DFT results

- tetragonal MoRh<sub>8</sub> [I4/mmm], (001) in-plane biaxial strain of -3%: SCAN calculated band gap 0.0 eV
- tetragonal Ni<sub>4</sub>InSn<sub>2</sub>Sb [I4/mmm]: LDA (remark: doubtful: it includes the strain energy of another functional's geometry) formation energy 0.2 eV per atom
- tetragonal Y<sub>4</sub>BiS<sub>3</sub> [I4/mmm]: HSE06 (remark: without LO-TO splitting) highest zone-center phonon 329 cm⁻¹
- orthorhombic Al<sub>3</sub>N<sub>2</sub>As [Cmc2<sub>1</sub>], (001) in-plane biaxial strain of +1.5%: HSE06 volume 14 Å³ per atom
- SnSiC2 [R3m]: rev-vdW-DF2 formation energy 0.8 eV per atom
- cubic Ba<sub>2</sub>MnNbO<sub>6</sub> [Fm-3m], ferromagnetic (001) planes stacked antiferromagnetically: rMGGAC density of states within about 0.4 eV of the Fermi level 0.092 states/eV per atom, largest spin moment on one atom 3.751 μB
- rhombohedral NaUO<sub>4</sub> [R-3m]: PBEsol lattice constant a 3.937 Å, lattice constant c 17.82 Å, density 6.768 g/cm³, mean distance to the nearest neighbour 2.115 Å; vs lab value: a = 3.954, c = 17.66 Å (diffraction)
- tetragonal Fe<sub>3</sub>Co<sub>3</sub>Ni [I4mm], (110) in-plane biaxial strain of +2.4%: r2SCAN spin polarisation near the Fermi level -60.93 %, largest spin moment on one atom 2.921 μB, energy relative to the unstrained cell 2.542 meV/atom, mean in-plane stress, positive in tension 1.411 GPa